Calculations on B substituting for N in rhombohedral Hf$_{2}$ZrCN (R3m) (1 in 7) with DFT (PBE) yield a lattice constant a of 3.290 Å, a lattice constant c of 23.72 Å, a mean distance from the doped site to its 6 nearest neighbours of 2.340 Å and a change in volume per atom of 0.986 %. With DFT (r2SCAN), we obtain for trigonal PbSiGe$_{2}$ (P3m1) a lattice constant a of 4.180 Å and a lattice constant c of 13.86 Å. With DFT (PBEsol), we obtain for Hg substituting for Al (next to 8 Al and 4 Cu) in Al2Cu (Cmcm) (1 in 24) a lattice constant a of 3.795 Å, a lattice constant b of 11.69 Å, a lattice constant c of 3.890 Å, a mean distance from the doped site to its 12 nearest neighbours of 2.799 Å and a change in volume per atom of 1.062 %. With DFT (PBEsol), we obtain for a (001)-oriented film of WMo (about 13 Å thick ({110} on the underlying cubic axes)) a lattice constant a of 3.138 Å, a lattice constant b of 4.443 Å, a mean distance to the nearest neighbour of 2.670 Å and a height between the outermost atoms of 11.01 Å. Calculations on S substituting for N in rhombohedral Ga$_{2}$NAs (R3m) (14.3% S) with DFT (PBEsol) yield a lattice constant a of 3.681 Å, a lattice constant c of 18.30 Å, a mean distance from the doped site to its 4 nearest neighbours of 2.555 Å and a change in volume per atom of 5.208 %. Calculations on tetragonal GaAlN$_{2}$ (P4/mmm) with DFT (PBEsol) yield a lattice constant a of 2.928 Å, a lattice constant c of 4.145 Å, a density of 5.826 g/cm³, a mean distance to the nearest neighbour of 2.071 Å and a shortest distance between two atoms of 2.071 Å. Calculations on rhombohedral Ge$_{5}$Si$_{9}$ (R3m) with DFT (PBEsol) yield a lattice constant a of 3.896 Å and a lattice constant c of 66.74 Å. Calculations on rhombohedral RbLaS2 (R-3m, no. 166) (-2% biaxial strain in the (0001) plane) with DFT (PBE) yield a lattice constant a of 4.238 Å and a lattice constant c of 23.38 Å. In experiments on unstrained RbLaS2 (R-3m), a = 4.292, c = 22.89 Å (Guinier powder diffraction). Calculations on a (11-20) film of WP (about 10 Å thick) with DFT (PBEsol) yield a lattice constant a of 3.193 Å, a lattice constant b of 5.559 Å, a mean distance to the nearest neighbour of 2.420 Å and a height between the outermost atoms of 8.476 Å. With DFT (PBE), we obtain for NiAs-type manganese(II) telluride (remark: not the ground state) a lattice constant a of 4.228 Å, a lattice constant c of 5.925 Å, a density of 6.607 g/cm³, a mean distance to the nearest neighbour of 2.856 Å and a shortest distance between two atoms of 2.856 Å. Experimentally, it has a = 4.147, c = 6.71 Å (α, NiAs type, 298 K) and a density of 6 g/cm³ (hexagonal, 298 K). Calculations on Cl substituting for O (site 1 of 3) in orthorhombic Mg$_{4}$ZnO$_{5}$ (Immm) (1 in 25) with DFT (PBEsol) yield a lattice constant a of 3.030 Å, a lattice constant b of 4.276 Å, a lattice constant c of 15.18 Å, a mean distance from the doped site to its 6 nearest neighbours of 2.377 Å and a change in volume per atom of 4.309 %. Calculations on trigonal KAlSiO$_{4}$ (P31c) with DFT (r2SCAN) yield a lattice constant a of 5.151 Å and a lattice constant c of 8.775 Å. Experimentally, it has a = 5.167, c = 8.725 Å (P31c kalsilite, single crystal, 298 K, single-crystal XRD).